Experimentally, WSSe (P3m1) has an optical gap of 1.84 eV (film, 1 layer, photoluminescence band centre).
Q: What does optB88-vdW give for a freestanding sheet of WSSe (#8) (1 layer)?
A: The theoretical band gap is 1.70 eV.

Q: What does PBEsol give for In₄GaB₃Al₂Sb₁₀ (#5)?
A: The volume is 27.2 Å³/atom.

Experiment gives ZrO2 (phase not stated) an electron affinity of 2.07 eV.
Task: estimate the HSE06@PBE result for a (110)-oriented anatase-type ZrO₂ surface (7.0 Å film).
Answer: electron affinity 1.76 eV

Task: estimate the PBE result for a (11-20)-oriented AlBi₂TiO₆ surface (#148) (5.5 Å film) (remark: doubtful: it includes the strain energy of another functional's geometry).
Answer: surface energy 0.45 J/m2

Task: estimate the rev-vdW-DF2 result for TiNiO₂Br₂ (#25).
Answer: theoretical band gap 0.16 eV

Q: What does PBE give for Ag₂Na₄SbAs (#38)?
A: The bulk modulus is 26 GPa.

Q: What does PBEsol give for the (110) surface of PtNiZn2 (Pmmm) (10.7 Å film)?
A: The work function is 5.00 eV.

Task: estimate the PBE result for a (11-20)-oriented B₂AsSb surface (#156) (3.6 Å film).
Answer: mean distance to the nearest neighbour 2.034 Å, distance between the film's outermost nuclei 2.294 Å and shortest distance between two atoms 1.979 Å

Measurements on Nb2O5 (phase not stated) find an ionisation energy of 7.79 eV.
Q: What does PBEsol give for a (010)-oriented Nb₂O₅ surface (#59) (19.3 Å film)?
A: The ionization energy is 5.80 eV.

Q: What does PBEsol give for the (11-20) surface of MgCdZn2S4 (P3m1) (7.8 Å film)?
A: The mean distance to the nearest neighbour is 2.315 Å, the distance between the film's outermost nuclei is 6.515 Å and the shortest distance between two atoms is 2.238 Å.

Measurements on undoped Sb2SeTe2 (R-3m) find a band gap of 0.34 eV (296 K, optical transmission).
Q: What does PBE+D3(BJ) give for a neutral antimony-site vacancy (V_Sb) in tetradymite-type Sb₂SeTe₂ (under +2% of biaxial strain in the (0001) plane, 35-atom cell)?
A: The theoretical widest gap near the Fermi level is 0.204 eV and the theoretical gap between filled and empty levels is 0.000 eV.

Task: estimate the PBE result for a (100)-oriented ZnHg₂SeTe₂ surface (#119) (9.0 Å film).
Answer: ionization energy 5.10 eV

Q: What does PBEsol give for the (11-20) surface of MgCdTe2 (P3m1) (4.6 Å film)?
A: The ionization energy is 5.82 eV.

Task: estimate the optB88-vdW result for the (110) surface of diamond cubic Si (Fd-3m) (15.4 Å film, hydrogen-capped).
Answer: ionization energy 4.91 eV

Task: estimate the PBE result for AlBN₂ (#160).
Answer: theoretical smallest direct gap 3.807 eV

Q: What does RPBE give for a neutral magnesium-site vacancy (V_Mg) in ScMgB₄ (#47) (24-atom cell, from the pure elements) (remark: doubtful: it includes the strain energy of another functional's geometry)?
A: The defect formation energy is 2.41 eV.

Measurements on bulk KO3Cl (P21/m) find a band gap of 8.0 eV (reflection and photoemission yield spectra).
Q: What does r2SCAN+D3(BJ) give for a (010)-oriented monoclinic KO₃Cl surface (16.8 Å film)?
A: The theoretical band gap is 5.74 eV.

Q: What does PBEsol give for a (111)-oriented Ag₃Ni surface (#221) (6.8 Å film)?
A: The work function is 4.83 eV.

Task: estimate the PBEsol result for a neutral B interstitial in L12 Mg3In (Pm-3m) (32-atom cell).
Answer: density of states within about 0.4 eV of the Fermi level 0.385 states/eV per atom

Task: estimate the r2SCAN result for a (110)-oriented CaSrTe₂ surface (#123) (12.9 Å film).
Answer: surface energy 0.33 J/m2

Q: What does HSE06@PBE give for a sheet of SnPtS4 (P2/m) (3 layers)?
A: The theoretical band gap is 1.86 eV.

Q: What does PBEsol give for a (11-20)-oriented SnCSi surface (#156) (7.3 Å film)?
A: The ionization energy is 4.79 eV.

In experiments on SnSe (orthorhombic (GeS-type, Pnma)), the ionisation energy is 4.92 eV ((100) face, XPS secondary cut-off).
Q: What does optB88-vdW give for a freestanding sheet of orthorhombic SnSe (#62) (4 layers)?
A: The ionization energy is 4.61 eV.

Q: What does HSE06@PBE give for BiF₅ (#87)?
A: The theoretical gap between filled and empty levels is 4.008 eV.

Task: estimate the PBE result for a neutral La vacancy in LaAuGe (P63mc) (24-atom cell).
Answer: density of states within about 0.4 eV of the Fermi level 0.451 states/eV per atom

In the lab, FeBr2 (P-3m1) shows a volume of 25.63 Å³/atom (293 K, diffraction).
Task: estimate the rev-vdW-DF2 result for CdI2-type FeBr₂.
Answer: volume 24.2 Å³/atom

Task: estimate the HSE06@PBE result for GeSiO4 (Cmmm).
Answer: theoretical band gap 5.04 eV

Q: What does PBEsol give for a neutral oxygen-site vacancy (V_O) in Ca₄PSbO (#107) (35-atom cell, from the pure elements)?
A: The defect formation energy is 6.55 eV.

Task: estimate the HSE06@PBE result for a (110)-oriented NaC surface (#142) (4.8 Å film).
Answer: theoretical band gap 4.78 eV

Q: What does r2SCAN give for a neutral aluminum-site vacancy (V_Al) in cubic AlSb (54-atom cell, Sb-rich) (remark: doubtful: it includes the strain energy of another functional's geometry)?
A: The defect formation energy is 2.45 eV.

Q: What does rev-vdW-DF2 give for ScSb3Se2Te4 (Pm)?
A: The volume is 31.3 Å³/atom.

In the lab, ZnMgO2 (alloy, P63mc) shows a band gap of 4.5 eV (film).
Q: What does HSE06@PBE give for a (11-20)-oriented ZnMgO₂ surface (#166) (9.0 Å film)?
A: The theoretical smallest direct gap is 2.859 eV.